1. ZrO2 in P42/nmc, at 3 GPa: r2SCAN (remark: without LO-TO splitting) highest zone-center phonon 662 cm⁻¹; vs observed: ZrO2 (tetragonal, P42/nmc) at ambient pressure: highest zone-centre phonon 648 cm⁻¹ (powder, Raman spectroscopy)
2. PbZnO₂ in P4/nmm, tetragonal, +3% (001) biaxial strain: PBE+D3(BJ) (remark: without LO-TO splitting) highest zone-center phonon 435 cm⁻¹
3. Hf₂Sn₂PI in P4mm, tetragonal: PBE (remark: without LO-TO splitting) highest zone-center phonon 229 cm⁻¹
4. fluorite ThO₂, +3.6% shear, axes [001] and [110]: PBEsol (remark: without LO-TO splitting) highest zone-center phonon 454 cm⁻¹; vs observed: unstrained ThO2 (Fm-3m): highest zone-centre phonon 465.7 cm⁻¹ (Raman)
5. SiO₂ in P3₁21, trigonal, +1.2% (0001) biaxial strain: PBEsol (remark: without LO-TO splitting) highest zone-center phonon 1137 cm⁻¹; vs observed: unstrained SiO2 (P3221): highest zone-centre phonon 1157 cm⁻¹ (1.5 K, infrared reflectivity fit)
6. Be₂InN₂Cl in P-6m2, hexagonal: PBE (remark: without LO-TO splitting) highest zone-center phonon 753 cm⁻¹
7. KNaTa₂S₆ in P4/mmm, tetragonal: r2SCAN (remark: without LO-TO splitting) highest zone-center phonon 441 cm⁻¹
8. PdAuPb₄Sb₄ in C222, orthorhombic: MACE-MPA-0 (machine-learned potential) (remark: without LO-TO splitting) highest zone-center phonon 108 cm⁻¹
9. Ba₂MnFeO₆ in P4/mmm, tetragonal: SevenNet-0 (machine-learned potential) (remark: without LO-TO splitting) highest zone-center phonon 412 cm⁻¹
10. Zr5CrN6 in Pmmm: PET-OMat-S (machine-learned potential) (remark: without LO-TO splitting) highest zone-center phonon 558 cm⁻¹
11. CaSO₄ in F-43m, cubic, uniaxial strain ε = +1% along [111]: RPBE (remark: without LO-TO splitting) highest zone-center phonon 1056 cm⁻¹; vs observed: unstrained CaSO4 (Cmcm): highest zone-centre phonon 1160 cm⁻¹ (Raman)
12. Rb₂TaNbO₆ in P4/mmm, tetragonal: PBEsol (remark: without LO-TO splitting) highest zone-center phonon 765 cm⁻¹
13. TaP in I41md, +1.12% shear strain between [100] and [001]: PET-OMAD-S (machine-learned potential) (remark: without LO-TO splitting) highest zone-center phonon 395 cm⁻¹; vs observed: unstrained TaP (I41md): highest zone-centre phonon 411 cm⁻¹ (single crystal, Raman at room temperature)
14. AgBiO₂ in P4mm, tetragonal: SevenNet-l3i5+D3(BJ) (machine-learned potential) (remark: without LO-TO splitting) highest zone-center phonon 390 cm⁻¹
15. InP: PBE+D3 (remark: without LO-TO splitting) highest zone-center phonon 293 cm⁻¹; vs observed: highest zone-centre phonon 304 cm⁻¹ (at room temperature, by Raman scattering, on a single crystal)
16. V2NbCN2 in Immm: PET-MAD-S 1.6 (machine-learned potential) (remark: without LO-TO splitting) highest zone-center phonon 673 cm⁻¹
17. cubic antiperovskite Ba₃NSb: r2SCAN (remark: without LO-TO splitting) highest zone-center phonon 110 cm⁻¹
18. beta-brass (CuZn) in Pm-3m, cubic, at a pressure of 10 GPa: PBE (remark: without LO-TO splitting) highest zone-center phonon 228 cm⁻¹
19. HgZnSeTe in P3m1, trigonal: Stillinger-Weber (force field) (remark: without LO-TO splitting) highest zone-center phonon 306 cm⁻¹
20. TlSrLaWO₆ in F-43m, cubic: PET-OMat-S (machine-learned potential) (remark: without LO-TO splitting) highest zone-center phonon 824 cm⁻¹
21. ordered Hf₀.₂₅Ti₀.₇₅C in P-43m, cubic: PET-OMAD-S (machine-learned potential) (remark: without LO-TO splitting) highest zone-center phonon 681 cm⁻¹
22. MgCuO₂ in P-6m2, hexagonal: MACE-MPA-0 (machine-learned potential) (remark: without LO-TO splitting) highest zone-center phonon 496 cm⁻¹
23. ordered Zn₀.₅Cd₀.₅ in Fd-3m, cubic: PBE (remark: without LO-TO splitting) highest zone-center phonon 131 cm⁻¹
24. WC-type CrC, -3% biaxial strain in (0001), no Poisson relaxation: PBEsol (remark: without LO-TO splitting) highest zone-center phonon 676 cm⁻¹
25. SnGe₂S₃ in Cm, monoclinic: PBEsol (remark: doubtful: it relaxed to a cell whose proportions differ from the given one's by over 8%; without LO-TO splitting) highest zone-center phonon 259 cm⁻¹
26. KScTi₂O₆ in P4/mmm, tetragonal: MACE-MPA-0+D3(BJ) (machine-learned potential) (remark: without LO-TO splitting) highest zone-center phonon 880 cm⁻¹
27. HfTiZr₂O₈ in I-42m, tetragonal, +1.5% (001) biaxial strain: r2SCAN (remark: without LO-TO splitting) highest zone-center phonon 731 cm⁻¹
28. InAl₃P₂As₂ in Pm, monoclinic, +0.8% (001) biaxial strain: PBE (remark: without LO-TO splitting) highest zone-center phonon 380 cm⁻¹
29. PbHgSSe in R3m: MACE-MPA-0 (machine-learned potential) (remark: without LO-TO splitting) highest zone-center phonon 165 cm⁻¹
30. wurtzite GaN in P63mc, -1.5% biaxial strain in the (11-20) plane: GFN1-xTB (tight binding) (remark: without LO-TO splitting) highest zone-center phonon 481 cm⁻¹; vs observed: unstrained GaN (P63mc): highest zone-centre phonon 692 cm⁻¹ (300 K, inelastic x-ray scattering)
31. Rb2BrI in P4/mmm, on the lattice of Cs2BrI: PBEsol (remark: without LO-TO splitting) highest zone-center phonon 67 cm⁻¹
32. PbGe in F-43m, cubic, lattice parameters set to PbSn values: PET-OMat-S (machine-learned potential) (remark: without LO-TO splitting) highest zone-center phonon 126 cm⁻¹